orthorhombic Ni3MnO4 in Cmmm / HSE06 hybrid DFT / heat of formation -1.58 eV per atom
wolframite-type magnesium molybdate / r2SCAN with independent particles and HSE06's gap, where absorption reaches 1 per μm / absorption onset (α = 1 μm⁻¹) 3.96 eV
monoclinic niobium dioxide chloride (NbO2Cl) in P21/m / r2SCAN+rVV10 / ε(0) 20.8
monoclinic LiCuS4 in P21/c / r2SCAN meta-GGA / transparency bandwidth above the lowest plasmon energy 0.00 eV / width of the energy window where the principal components of Re ε differ in sign 0.00 eV / chroma C* 26 / L* 39 / CIE a* 24 / b* -11
trigonal Ge2S3 in P-31m / HSE06 hybrid DFT / computed band gap 2.62 eV
orthorhombic BaFe2N2 in Ibam / DFT (PBEsol) / volume per atom 16.1 A^3/atom
orthorhombic BaAg2Te2 in Pnma / DD-RSH-CAM with spin-orbit coupling / offset of the lowest direct gap above the band gap calculated with DD-RSH-CAM 0.00 eV
hexagonal NaLiO in P63/mmc / r2SCAN meta-GGA / position of the strongest Raman peak above 50 cm⁻¹ 553 cm-1 / absolute Raman efficiency of the dominant line at wavenumbers greater than 50 cm⁻¹ 13.7 10⁻⁹ per cm and steradian / Raman efficiency summed over all non-longitudinal modes above 50 cm⁻¹ 16.9 10⁻⁹ per cm and steradian / contribution of the strongest Raman mode to the total peak area above 50 cm⁻¹ (without longitudinal optical modes) 81 % / highest Γ-point phonon frequency without LO–TO splitting 556 cm-1
antiperovskite La3AlN / isotropic Eliashberg theory in r2SCAN / isotropic Eliashberg Tc (r2SCAN) 0.1 K
monoclinic lithium potassium tungstate (KLiWO4) in Cc / r2SCAN meta-GGA / calculated density 4.16 g/cm3 / formation energy with respect to competing phases -1 meV atom⁻¹ / E_coh per atom 5.51 eV per atom
tetragonal CaSiB5 in P4mm / r2SCAN, for the best-conducting or the mean polarisation / photon energy at which the imaginary part of the interband dielectric function reaches 1 (highest-conductivity polarization or polarization average) 2.12 eV / lowest plasmon resonance energy (max-conductivity or avg. polarization) 2.00 eV
orthorhombic CsYCdSe3 in Cmcm / r2SCAN+rVV10, averaged at 300 K / avg. mh* 0.82 mₑ
orthorhombic Zn2BeO3 in Cmc21 / HSE06 hybrid DFT / volume per atom 9.9 A^3/atom
orthorhombic Cs3SbO4 in Pnma / r2SCAN+rVV10 / lowest optical phonon frequency at Γ 22 cm-1 / maximum zone-center phonon frequency with LO-TO splitting 746 cm-1
orthorhombic KRu2Ge2 in Fddd / r2SCAN, from the optical spectrum / Drude plasma energy ħω_p 2.52 eV
orthorhombic potassium iodate (KIO3) in Pna21 / r2SCAN+rVV10 / pressure coefficient of the mean refractive index 42.84 10⁻³ per GPa / maximum stress-optic constant C 42.75 per TPa / highest AO figure of merit for longitudinal acoustic waves 100.7 10⁻¹⁵ s³/kg / highest value of the Brillouin figure n⁷p²/(ρv) 1964.5 10⁻⁹ m² s/kg
tetragonal lithium scandate (LiScO2) in I41/amd / r2SCAN meta-GGA / me* 0.75 mₑ
rhombohedral ThTaN3 in R3c / r2SCAN meta-GGA / heat of formation -1.70 eV per atom
YPdSn in Pnma / r2SCAN meta-GGA / net spin moment 0.00 Bohr magnetons per atom
tetragonal Ti2CuBe2 in P4/mbm / r2SCAN meta-GGA / heat of formation -0.15 eV per atom
tetragonal calcium silicon nitride (CaSiN2) in I-42d / DFT (PBEsol) / volume per atom 11.9 A^3/atom [experiment: CaSiN2 (Pbca): volume = 12.11 Å³/atom (150 K, diffraction)]
tetragonal La3AcTe2 in I4mm / isotropic Eliashberg theory in PBEsol / superconducting Tc within the isotropic approximation to Eliashberg theory 3.2 K
Li3Cu2P2 in P-4m2, wavelength: 633, thickness: 10 / PBEsol, from the optical spectrum / Drude plasma energy ħω_p 4.67 eV
orthorhombic RbNaNb2O6 in Amm2 / GW (G0W0@r2SCAN) / computed band gap 3.23 eV